{"formula": "Zn3InAlSe5S", "sg": "R3", "xc": "CAM-B3LYP", "computed E_gap [eV]": 5.03}
{"formula": "Co4CuAgAl2", "sg": "Cmmm", "case": "+1.5% biaxial strain in the (001) plane", "xc": "r²SCAN", "remark": "without LO-TO splitting", "highest-frequency Γ mode without LO–TO splitting [1/cm]": 325}
{"formula": "ZrV2N", "sg": "P4/nmm", "xc": "LAK", "electronic DOS in a window of about ±0.2 eV centered on the Fermi energy [states/eV per atom]": 0.795}
{"formula": "α′-Ag3In", "xc": "r²SCAN+SOC", "electronic DOS in a window of about ±0.2 eV centered on the Fermi energy [states/eV per atom]": 0.289, "Fermi velocity averaged over the Fermi surface [10⁵ m/s]": 12.61}
{"formula": "Mg1 O1", "case": "+1.5% uniaxial strain along [111]", "xc": "rigid-ion Morse (force field)", "total energy per atom referenced to zero strain [meV atom⁻¹]": 1.751, "uniaxial normal stress (compression negative) [GPa]": 3.959}
{"formula": "In5 N1 Sb4", "sg": "I-4", "xc": "PBEsol+D3(BJ)", "V/N [Å3/atom]": 29.0}
{"formula": "Ag1 Se4 Sr2 Y1", "sg": "P2/m", "xc": "PET-OMAD-S (machine-learned potential)", "Voigt–Reuss–Hill shear modulus [GPa]": 23.18, "E_VRH [GPa]": 60.73, "ν_H": 0.310, "longitudinal sound velocity v_l (polycrystalline) [km/s]": 3.933, "polycrystalline transverse sound velocity [km/s]": 2.063, "θ_D^el [K]": 231.2}
{"formula": "F2 N2 Zn1", "sg": "C2/m", "xc": "rVV10", "computed E_gap [eV]": 4.48}
{"formula": "Br3 Cl1 Cu1 Rb2", "sg": "Amm2", "xc": "LDA+SOC", "remark": "not the ground state", "magnetization M [μB per atom]": 0.12}
{"formula": "Li2TlAsO4", "sg": "I-42m", "xc": "TASK", "computed E_gap [eV]": 4.51}
{"formula": "Co1 Rh1 Sc1 Si2", "sg": "I-4m2", "xc": "GGA-PBEsol", "V/N [Å3/atom]": 14.3}
{"formula": "BaAl2O4", "sg": "P6322", "case": "+3.6% shear strain between [1-100] and [0001]", "xc": "HLE17", "computed E_gap [eV]": 5.63, "experiment": "BaAl2O4 (P63): optical gap 6.5 eV (roughly, at 10 K, by ultraviolet excitation spectroscopy, on a powder)"}